{"formula": "AgBa2CuSb2", "sg": "P-6m2", "case": "superlattice period 1 + 1", "xc": "PBEsol+D3(BJ)", "θ_D^el [K]": 245.8}
{"formula": "HfIr2Ti", "sg": "P4/mmm", "case": "superlattice period 1 + 1", "xc": "DFT-r2SCAN", "average volume per atom [Å³/atom]": 16.1}
{"formula": "HfZrSi2Se8", "sg": "I-4", "xc": "DFT-PBEsol", "formation energy [eV/atom]": -0.70}
{"formula": "AlInN4Sc2", "sg": "Pm", "xc": "DFT-PBEsol", "average volume per atom [Å³/atom]": 13.4}
{"formula": "GaIr4PbSn2", "sg": "P-6m2", "case": "superlattice period 2 + 2", "xc": "SCAN+rVV10", "calculated VBM–CBM gap [eV]": 0.00}
{"formula": "BiRu2Sb", "sg": "P21/c", "case": "superlattice period 2 + 2", "xc": "SevenNet-0 (machine-learned potential)", "average volume per atom [Å³/atom]": 19.8}
{"formula": "post-perovskite GeMgO3", "xc": "evGW0@r²SCAN", "median of the energy distribution of optical transitions [eV]": 13.79}
{"formula": "ErIrSi3", "sg": "I4mm", "xc": "PBEsol+SOC", "magnetic moment per atom [μB/atom]": 0.48}
{"formula": "AgLuTe2", "sg": "P-3m1", "xc": "DFT-PBEsol", "average volume per atom [Å³/atom]": 26.6}
{"formula": "LaAlTeSe", "sg": "Pm", "case": "3 + 3 superlattice", "xc": "DFT-r2SCAN", "mean nearest-neighbor distance d_NN(Te) [Å]": 2.714, "mean nearest-neighbor distance d_NN(Se) [Å]": 2.533}
{"formula": "GeSe2", "sg": "I-42d", "xc": "CAM-B3LYP", "calculated VBM–CBM gap [eV]": 5.31, "experiment": "GeSe2 (amorphous, glass): optical gap = 2.24 eV (approximate)"}
{"formula": "Ga2AlInPAs3", "sg": "Pm", "case": "3 + 3 superlattice", "xc": "DFT-r2SCAN", "direction-averaged hole mass m_h (harmonic mean) [mₑ]": 0.196}
{"formula": "AlGaN2", "sg": "R3m", "case": "superlattice period 2 + 2", "xc": "PET-MAD-S 1.6 (machine-learned potential)", "average volume per atom [Å³/atom]": 10.9}
{"formula": "Al2Cu2HfNi2Zr", "sg": "P-3m1", "case": "superlattice period 2 + 2", "xc": "DFT-HSE06", "average volume per atom [Å³/atom]": 14.8}
{"formula": "GePdPt", "sg": "P4/nmm", "xc": "DFT-r2SCAN", "D(E) averaged from about 0.4 eV below to about 0.4 eV above E_F [states/eV per atom]": 0.181}
{"formula": "Mg2C", "sg": "Fm-3m", "xc": "DFT-r2SCAN", "formation energy [eV/atom]": 0.13}
{"formula": "Ag2AlGaS4", "sg": "I-4", "case": "superlattice period 1 + 1", "xc": "DFT-HSE06", "remark": "doubtful: two programs disagree under PBEsol", "average distance from each atom to its closest neighbor [Å]": 2.341, "cell length c [Å]": 10.40, "average bond length from Ga to its 4 closest atoms [Å]": 2.287}
{"formula": "GaIr", "sg": "Pnma", "xc": "DFT-PBEsol", "formation energy [eV/atom]": -0.29, "experiment": "GaIr (Pm-3m): formation enthalpy = -86.6 kJ/mol (give or take 0.019, by direct synthesis calorimetry)"}
{"formula": "Cs2AuCuSe2", "sg": "C2/m", "xc": "DFT-HSE06", "average volume per atom [Å³/atom]": 39.5}
{"formula": "Ir5Mn2Rh5", "sg": "Pmmm", "case": "superlattice period 1 + 1", "xc": "DFT-r2SCAN", "remark": "doubtful: it includes the strain energy of another functional's geometry", "formation energy [eV/atom]": -0.15}
{"formula": "Pd2AgHg", "sg": "P4/mmm", "xc": "DFT-PBEsol", "D(E) averaged from about 0.4 eV below to about 0.4 eV above E_F [states/eV per atom]": 0.265}
{"formula": "AlFe6NSc", "sg": "P4/mmm", "case": "superlattice period 2 + 2", "xc": "DFT-HSE06", "magnetic moment per atom [μB/atom]": 1.26}
{"formula": "Co2P2Ti", "sg": "P-3m1", "xc": "mBEEF", "remark": "doubtful: the average over energy may be far from the value at the Fermi level itself, and can even change the other way", "D(E) averaged from about 0.4 eV below to about 0.4 eV above E_F [states/eV per atom]": 0.671}
{"formula": "GaLaNPd", "sg": "P4/nmm", "xc": "PET-OMat-S (machine-learned potential)", "c44 [GPa]": 54.57, "highest phonon frequency at q = 0 for the cell used in the calculation [cm-1]": 537.8, "Voigt-Reuss-Hill Poisson ratio ν_VRH": 0.313, "polycrystalline longitudinal sound velocity [km s⁻¹]": 4.668, "transverse sound velocity v_t of the polycrystalline aggregate [km s⁻¹]": 2.438, "θ_D^el [K]": 310.2}
{"formula": "Cr2Rh3Ru3Zn4", "sg": "Pmmm", "case": "superlattice period 1 + 1", "xc": "MACE-MPA-0 (machine-learned potential)", "G_VRH [GPa]": 70.23, "Hill-averaged Young's modulus [GPa]": 185.9, "Voigt-Reuss-Hill Poisson ratio ν_VRH": 0.323, "polycrystalline longitudinal sound velocity [km s⁻¹]": 5.198, "transverse sound velocity v_t of the polycrystalline aggregate [km s⁻¹]": 2.656, "θ_D^el [K]": 371.3}
{"formula": "Te2Se", "case": "sheet, two layers, parallel, Te over Te", "xc": "r²SCAN+D3(BJ)", "remark": "doubtful: a label or description may not fit the structure that was computed", "electron affinity χ [eV]": 5.32}
{"formula": "Ru2Ta5V5", "sg": "Pmmm", "case": "superlattice period 1 + 1", "xc": "PET-MAD-S 1.6 (machine-learned potential)", "average volume per atom [Å³/atom]": 15.3}
{"formula": "Si2Ta", "sg": "Pnma", "xc": "PET-OMat-S (machine-learned potential)", "average volume per atom [Å³/atom]": 15.5, "experiment": "Si2Ta (P6422): volume = 14.47 Å³/atom (diffraction)"}
{"formula": "Ge3MoSiW", "sg": "Amm2", "case": "superlattice period 1 + 1", "xc": "DFT-PBEsol", "D(E) averaged from about 0.4 eV below to about 0.4 eV above E_F [states/eV per atom]": 0.231, "G_VRH [GPa]": 159.6, "Hill-averaged Young's modulus [GPa]": 376.3, "highest phonon frequency at q = 0 for the cell used in the calculation [cm-1]": 347.6, "Voigt-Reuss-Hill Poisson ratio ν_VRH": 0.179, "polycrystalline longitudinal sound velocity [km s⁻¹]": 6.372}
{"formula": "CaGa8La2Mg", "sg": "P-4m2", "case": "superlattice period 2 + 2", "xc": "DFT-HSE06", "average volume per atom [Å³/atom]": 21.2}
{"formula": "PbSnTi6", "sg": "F4132", "case": "superlattice period 2 + 2", "xc": "DFT-PBEsol", "D(E) averaged from about 0.4 eV below to about 0.4 eV above E_F [states/eV per atom]": 1.406}
{"formula": "InAu2Sb", "sg": "Amm2", "xc": "DFT-r2SCAN", "average volume per atom [Å³/atom]": 21.9}